Simulation summary

vdW-DF-C09 predicts that NbMoS<sub>4</sub> in C2/m has a V/N of 18.1 Å3/atom.
r2SCAN gives ordered Ta<sub>0.25</sub>Nb<sub>0.75</sub> in Fm-3m a V/N of 18.0 Å3/atom.
PET-MAD-S 1.6 (machine-learned potential) predicts that Zr<sub>2</sub>Ag in I4/mmm has a V/N of 21.4 Å3/atom. As measured, Zr2Ag (I4/mmm) has a volume of 21.08 Å³/atom (diffraction).
optB88-vdW predicts that Sc<sub>2</sub>InAl<sub>3</sub>N<sub>6</sub> in P31m has a V/N of 12.9 Å3/atom.
PBEsol predicts that rock-salt scandium monoselenide has a V/N of 19.6 Å3/atom. Experimentally, it has a volume of 20.09 Å³/atom (diffraction).
PBEsol gives GaAlN2 in R-3m a V/N of 8.8 Å3/atom.
MACE-MPA-0 (machine-learned potential) gives B1 germanium carbide a V/N of 11.0 Å3/atom.
SevenNet-0 (machine-learned potential) gives Sc2In4O9 in Cm a V/N of 12.4 Å3/atom.
PBEsol predicts that Ga<sub>2</sub>Cu in Fm-3m has a V/N of 15.9 Å3/atom. Experimentally, Ga2Cu (P4/mmm) has a volume of 15.59 Å³/atom (diffraction).
PBE gives Sc<sub>3</sub>AlGa<sub>4</sub>S<sub>12</sub> in R3 a V/N of 19.8 Å3/atom.
PBEsol predicts that AgBiCrMoO8 in I-4 has a V/N of 12.7 Å3/atom.
PBE+D3(BJ) gives ordered Hf<sub>0.5</sub>Zr<sub>0.5</sub>S<sub>2</sub> in C2/m a V/N of 21.7 Å3/atom.
PBE gives AlGa<sub>3</sub>P<sub>2</sub>As<sub>2</sub> in Cm a V/N of 22.4 Å3/atom.
MACE-MPA-0 (machine-learned potential) predicts that Sr<sub>3</sub>HfTaNbO<sub>9</sub> in Amm2 has a V/N of 13.8 Å3/atom.
PBEsol predicts that O3-NaScO<sub>2</sub> has a V/N of 11.6 Å3/atom. When it is measured, the volume is 11.77 Å³/atom (diffraction).
r2SCAN gives Cs8N2BrCl in F-43m a V/N of 66.8 Å3/atom.
PBE gives ordered GaP<sub>0.5</sub>Sb<sub>0.5</sub> in P3m1 a V/N of 25.3 Å3/atom.
GFN1-xTB (tight binding) predicts that InGa4As2P3 in P1 has a V/N of 23.3 Å3/atom.
SevenNet-0 (machine-learned potential) gives Sr<sub>2</sub>ZrTiO<sub>6</sub> in P4mm a V/N of 13.8 Å3/atom.
r2SCAN+D3(BJ) predicts that Sc<sub>2</sub>AlInN<sub>4</sub> in Cm has a V/N of 10.8 Å3/atom.
PBE gives Ta<sub>5</sub>NbN<sub>3</sub> in Cm a V/N of 13.5 Å3/atom.
MACE-MPA-0+D3(BJ) (machine-learned potential) predicts that indium(II) selenide in R3m has a V/N of 30.2 Å3/atom.
MACE-MPA-0 (machine-learned potential) predicts that Cs<sub>2</sub>TeSe<sub>2</sub> in Cmc2<sub>1</sub> has a V/N of 42.3 Å3/atom.
LDA gives ordered PtS<sub>0.5</sub>Te<sub>1.5</sub> in P3m1 a V/N of 22.0 Å3/atom.
PBE gives caesium germanium bromide in I4/mcm a V/N of 35.3 Å3/atom.
MACE-MPA-0 (machine-learned potential) gives Mg<sub>3</sub>ZnCd<sub>2</sub>O<sub>6</sub> in Pm a V/N of 13.7 Å3/atom.
PBEsol predicts that ordered Sn<sub>0.5</sub>Ge<sub>0.5</sub>S in Cm has a V/N of 21.4 Å3/atom.
MACE-MPA-0 (machine-learned potential) gives Ru<sub>2</sub>CuAl in Pmn2<sub>1</sub> a V/N of 13.4 Å3/atom.
PET-OMAD-S (machine-learned potential) predicts that CaWO4 in I41/a has a V/N of 12.8 Å3/atom. In experiments on it, the volume is 13.03 Å³/atom (diffraction).
PBEsol gives SrAg<sub>2</sub> in Imma a V/N of 24.5 Å3/atom. In experiments on SrAg2 (Imma), the volume is 25.57 Å³/atom (diffraction).
PBEsol gives ZrTaC<sub>2</sub> in P4/mmm a V/N of 11.7 Å3/atom.
PBEsol gives fcc nickel a V/N of 10.4 Å3/atom. Measurements on it find a volume of 10.94 Å³/atom (293 K, diffraction).